Calculations on Pb2ZrTiO6 (space group Pmm2) (starting from the Pm structure) with DFT (r2SCAN) yield a total-energy difference E − E_Pmm2 of 0.00 meV/atom.
With DFT (PBEsol), we obtain for Mn2NiO3 (space group P-3m1) (remark: doubtful) a ΔEf of -1.00 eV atom⁻¹.
Calculations on Al4Se3S (space group P3m1) with r2SCAN+D4 yield an electron effective mass of 0.66 m_e.
With DFT (PBE), we obtain for SiC (space group P-6m2) a volumetric mass density of 3.643 g/cc, a mean nearest-neighbour distance of 2.095 Å, an a of 2.866 Å, a lattice parameter c of 2.569 Å and a closest interatomic contact involving silicon of 2.095 Å. When SiC (α, P63mc) is measured, the density is 3.17 g/cm³ (ceramic, sintered with B and Al additions, about 99% dense).
With DFT (PBEsol), we obtain for orthorhombic GdScO3 (+1.6% strain along [010], no Poisson relaxation) a hole conductivity effective mass (directional harmonic mean) of 1.039 m_e, a largest on-site spin moment of 6.783 μ_B, an E_strained − E_unstrained of 1.949 meV/atom and a stress along the uniaxial loading direction (positive for tension) of 3.573 GPa.
Calculations on Ba2HgB2O6 (space group R-3m) with DFT (r2SCAN) (remark: doubtful) yield a hole conductivity effective mass (directional harmonic mean) of 1.366 m_e.
With r2SCAN+D3(BJ), we obtain for HgBr (space group I4/mmm) (+1.12% [110]/[001] shear strain) an electron effective mass of 0.35 m_e.
Calculations on Sc3InN4 (space group C2/m) ((001) in-plane biaxial strain of +2.25%) with DFT (PBEsol) yield a hole conductivity effective mass (directional harmonic mean) of 0.544 m_e.
Calculations on AgCu4NiSn2 (space group Pm) with DFT (r2SCAN) yield a shortest bond length from Sn to its first coordination sphere of 2.636 Å and a largest Sn–ligand distance in the first coordination shell of 2.978 Å.
With CHGNet 0.3.0 (machine-learned potential), we obtain for MnS (space group R-3m) ((10-10) in-plane biaxial strain of +1.5%) an atomic volume of 17.5 Å^3/atom. Experiment gives unstrained MnS (F-43m) a volume of 21.95 Å³/atom (diffraction).
Calculations on InVS2Se2 (space group Cm) with PBE+D3(BJ) yield an a of 11.23 Å, a unit-cell parameter b of 3.629 Å, a lattice parameter c of 6.618 Å, a volumetric mass density of 4.928 g/cc, a mean nearest-neighbour distance of 2.434 Å and an angle β between the conventional lattice vectors a and c of 104.3 deg.
With HSE06@PBE, we obtain for SrSnO3 (space group R-3) (uniaxial strain ∥ [0001]: -3%) a theoretical bandgap energy of 4.43 eV. Experimentally, unstrained SrSnO3 (Pnma) has a band gap of 4.1 eV.